Computed values

r²SCAN+U run on NiAl2O4 (Pnma) finished: maximum local moment m_max = 1.70 Bohr magnetons, magnetic polarization J = 0.00 T, energy of the lowest non-ferromagnetic order relative to the ferromagnetic state = -10 meV per magnetic atom
r2SCAN meta-GGA run on Mg2Co12Ni8AlB6 (F-43m) finished: maximum local moment m_max = 1.53 Bohr magnetons, magnetic polarization J = 0.74 T, absolute value of the spin polarization at EF = 43 %, energy of the lowest non-ferromagnetic order relative to the ferromagnetic state = 39 meV per magnetic atom
r2SCAN meta-GGA run on MgZr4 (I4/m) (remark: the magnetic order is undecided) finished: maximum local moment m_max = 0.06 Bohr magnetons, magnetic polarization J = 0.04 T, absolute value of the spin polarization at EF = 24 %, energy of the lowest non-ferromagnetic order relative to the ferromagnetic state = 1 meV per magnetic atom
r2SCAN meta-GGA run on Co2V2O7 (P-1) finished: maximum local moment m_max = 2.52 Bohr magnetons, magnetic polarization J = 0.00 T, energy of the lowest non-ferromagnetic order relative to the ferromagnetic state = -5 meV per magnetic atom
r2SCAN meta-GGA run on Hf3MoN4 (Pm-3m) finished: maximum local moment m_max = 1.04 Bohr magnetons, magnetic polarization J = 0.21 T, absolute value of the spin polarization at EF = 21 %, energy of the lowest non-ferromagnetic order relative to the ferromagnetic state = 18 meV per magnetic atom
r2SCAN meta-GGA run on YSc2Co12Ga3 (P6/mmm) finished: maximum local moment m_max = 1.77 Bohr magnetons, magnetic polarization J = 0.00 T, absolute value of the spin polarization at EF = 0.00 %, energy of the lowest non-ferromagnetic order relative to the ferromagnetic state = -17 meV per magnetic atom
r²SCAN+U+rVV10 run on CaMg7Ni2O10 (C2/m) finished: maximum local moment m_max = 1.65 Bohr magnetons, magnetic polarization J = 0.00 T, energy of the lowest non-ferromagnetic order relative to the ferromagnetic state = -108 meV per magnetic atom
r2SCAN meta-GGA run on ZrMnZn4 (F-43m) (remark: the magnetic order is undecided) finished: maximum local moment m_max = 3.40 Bohr magnetons, magnetic polarization J = 0.16 T, absolute value of the spin polarization at EF = 32 %, energy of the lowest non-ferromagnetic order relative to the ferromagnetic state = 4 meV per magnetic atom
r2SCAN meta-GGA run on L12 Co3Al finished: maximum local moment m_max = 1.61 Bohr magnetons, magnetic polarization J = 1.16 T, absolute value of the spin polarization at EF = 29 %, energy of the lowest non-ferromagnetic order relative to the ferromagnetic state = 90 meV per magnetic atom
r2SCAN meta-GGA run on Mn3VN4 (Pm-3m) finished: maximum local moment m_max = 3.30 Bohr magnetons, magnetic polarization J = 0.31 T, absolute value of the spin polarization at EF = 46 %, energy of the lowest non-ferromagnetic order relative to the ferromagnetic state = -102 meV per magnetic atom
r²SCAN+rVV10 run on Ta14S29 (P1) (remark: the magnetic order is undecided) finished: maximum local moment m_max = 0.30 Bohr magnetons, magnetic polarization J = 0.01 T, absolute value of the spin polarization at EF = 4 %, energy of the lowest non-ferromagnetic order relative to the ferromagnetic state = -6 meV per magnetic atom
r2SCAN meta-GGA run on MgCoNi12Si11 (Pmm2) (remark: the magnetic order is undecided) finished: maximum local moment m_max = 0.33 Bohr magnetons, magnetic polarization J = 0.03 T, absolute value of the spin polarization at EF = 11 %, energy of the lowest non-ferromagnetic order relative to the ferromagnetic state = 2.9 meV per magnetic atom
r2SCAN meta-GGA run on ScMn6Sn6 (P6/mmm) (remark: the magnetic order is undecided) finished: maximum local moment m_max = 3.57 Bohr magnetons, magnetic polarization J = 0.00 T, absolute value of the spin polarization at EF = 0.00 %, energy of the lowest non-ferromagnetic order relative to the ferromagnetic state = -3.4 meV per magnetic atom; vs observed: ordered moment = 2.15 μB (for Mn, roughly, at 2 K, by neutron diffraction)
DFT (PBEsol) run on ScWMn2 (Fm-3m) finished: maximum local moment m_max = 0.41 Bohr magnetons, magnetic polarization J = 0.13 T, absolute value of the spin polarization at EF = 38 %, energy of the lowest non-ferromagnetic order relative to the ferromagnetic state = 5 meV per magnetic atom
r²SCAN+rVV10 run on ScTiSb (Pnma) finished: maximum local moment m_max = 1.08 Bohr magnetons, magnetic polarization J = 0.00 T, absolute value of the spin polarization at EF = 0.00 %, energy of the lowest non-ferromagnetic order relative to the ferromagnetic state = -12 meV per magnetic atom
r2SCAN meta-GGA run on Co21PdAl17Te2 (P3m1) (remark: the magnetic order is undecided) finished: maximum local moment m_max = 2.21 Bohr magnetons, magnetic polarization J = 0.25 T, absolute value of the spin polarization at EF = 25 %, energy of the lowest non-ferromagnetic order relative to the ferromagnetic state = 0.0 meV per magnetic atom
HSE06 hybrid DFT run on FeTaO4 (I41md) finished: maximum local moment m_max = 4.05 Bohr magnetons, magnetic polarization J = 0.00 T, energy of the lowest non-ferromagnetic order relative to the ferromagnetic state = -83 meV per magnetic atom; vs observed: FeTaO4 (P42/mnm): ordered moment = 2.96 μB (for Fe, 77 K)
r2SCAN meta-GGA run on LiGdMg10Se12 (P3m1) (remark: the magnetic order is undecided) finished: maximum local moment m_max = 3.00 Bohr magnetons, magnetic polarization J = 0.07 T
r²SCAN+U run on Sr16BeCr7W8O48 (I4/m) finished: maximum local moment m_max = 2.38 Bohr magnetons, magnetic polarization J = 0.10 T, energy of the lowest non-ferromagnetic order relative to the ferromagnetic state = -78 meV per magnetic atom
r2SCAN meta-GGA run on CoTeSe (Pca21) finished: maximum local moment m_max = 1.13 Bohr magnetons, magnetic polarization J = 0.20 T, absolute value of the spin polarization at EF = 93 %, energy of the lowest non-ferromagnetic order relative to the ferromagnetic state = 92 meV per magnetic atom
DFT (PBEsol) run on K3Pr4CuPd24O32 (Imm2) (remark: 4f moments left out; the magnetic order is undecided) finished: maximum local moment m_max = 0.22 Bohr magnetons, magnetic polarization J = 0.00 T, absolute value of the spin polarization at EF = 30 %, energy of the lowest non-ferromagnetic order relative to the ferromagnetic state = 0.0 meV per magnetic atom
r2SCAN meta-GGA run on CoCu21Ge3 (Cmcm) finished: maximum local moment m_max = 1.59 Bohr magnetons, magnetic polarization J = 0.00 T, absolute value of the spin polarization at EF = 0.00 %, energy of the lowest non-ferromagnetic order relative to the ferromagnetic state = -9 meV per magnetic atom
HSE06 hybrid DFT run on LaV15F48 (R-3) (remark: the magnetic order is undecided) finished: maximum local moment m_max = 1.55 Bohr magnetons, magnetic polarization J = 0.34 T, energy of the lowest non-ferromagnetic order relative to the ferromagnetic state = -1 meV per magnetic atom
r²SCAN+rVV10 run on Rb12Na5MoBi6 (P-62m) (remark: the magnetic order is undecided) finished: maximum local moment m_max = 3.69 Bohr magnetons, magnetic polarization J = 0.06 T, absolute value of the spin polarization at EF = 66 %, energy of the lowest non-ferromagnetic order relative to the ferromagnetic state = -2 meV per magnetic atom
r2SCAN meta-GGA run on Sc6Al2N (Fm-3m) (remark: the magnetic order is undecided) finished: maximum local moment m_max = 0.06 Bohr magnetons, magnetic polarization J = 0.06 T, absolute value of the spin polarization at EF = 2 %, energy of the lowest non-ferromagnetic order relative to the ferromagnetic state = 1 meV per magnetic atom
r2SCAN meta-GGA run on Sr7ZnMn16F48 (P31m) (remark: the magnetic order is undecided) finished: maximum local moment m_max = 4.25 Bohr magnetons, magnetic polarization J = 0.43 T, energy of the lowest non-ferromagnetic order relative to the ferromagnetic state = 0.0 meV per magnetic atom
r2SCAN meta-GGA run on Ni10Cu8O (P-3m1) (remark: the magnetic order is undecided) finished: maximum local moment m_max = 0.83 Bohr magnetons, magnetic polarization J = 0.38 T, absolute value of the spin polarization at EF = 58 %, energy of the lowest non-ferromagnetic order relative to the ferromagnetic state = 0.0 meV per magnetic atom
r²SCAN+U run on NiGe(OH)6 (P-1) (remark: the magnetic order is undecided) finished: maximum local moment m_max = 1.73 Bohr magnetons, magnetic polarization J = 0.00 T, energy of the lowest non-ferromagnetic order relative to the ferromagnetic state = 0.0 meV per magnetic atom
r2SCAN meta-GGA run on CsLiMnAs2 (I-4m2) finished: maximum local moment m_max = 3.64 Bohr magnetons, magnetic polarization J = 0.26 T, absolute value of the spin polarization at EF = 100 %, energy of the lowest non-ferromagnetic order relative to the ferromagnetic state = 5.4 meV per magnetic atom
r2SCAN meta-GGA run on Sc3Hf2TiC4 (P-3m1) (remark: the magnetic order is undecided) finished: maximum local moment m_max = 0.06 Bohr magnetons, magnetic polarization J = 0.02 T, absolute value of the spin polarization at EF = 6 %
r2SCAN meta-GGA run on Ba3H (P6322) finished: maximum local moment m_max = 0.07 Bohr magnetons, magnetic polarization J = 0.06 T, absolute value of the spin polarization at EF = 22 %
r²SCAN+rVV10 run on Cs3Ba2Ca8Ge4As2 (I4/mmm) (remark: the magnetic order is undecided) finished: maximum local moment m_max = 0.14 Bohr magnetons, magnetic polarization J = 0.01 T, absolute value of the spin polarization at EF = 31 %